Simulation summary

AgScGe in P6̄2m by TM => theoretical energy gap 0.00 eV
Fe₃B₂ (101) surface in P4/mbm, slab thickness = 5.0 Å by HSE => theoretical energy gap 0.00 eV
ordered Mg₀.₅Zn₀.₅O in P4̄m2 by HISS => theoretical energy gap 4.36 eV; vs experiment: Mg0.5Zn0.5O (alloy, P63mc): band gap = 4.5 eV (film)
ordered ZnS₀.₂Se₀.₄Te₀.₄ (010) surface in Cm, slab thickness = 8.2 Å by HSE => theoretical energy gap 2.81 eV
Mo₈Ta (110) surface in I4/mmm, slab thickness = 13.3 Å by GGA-PBEsol => theoretical energy gap 0.00 eV
Li₂RbF₃ (100) surface in I4/mmm, slab thickness = 5.8 Å by GGA-PBEsol => theoretical energy gap 5.67 eV
WRb₂ClI₃Br₂ in Cm by mBEEF => theoretical energy gap 0.00 eV
SnPb₄Se₂Te₃ in Imm2 by GGA-PBEsol => theoretical energy gap 0.18 eV
Sr₂BaO₃ (100) surface in Immm, slab thickness = 3.7 Å by HISS => theoretical energy gap 3.39 eV
InCdPS (112̄0) surface in R3m, slab thickness = 4.1 Å by HSE => theoretical energy gap 2.88 eV
Cr₃N₂ in R3̄c by HSE => theoretical energy gap 0.00 eV
Sr2InNbO6 in P21/c by HSE => theoretical energy gap 5.34 eV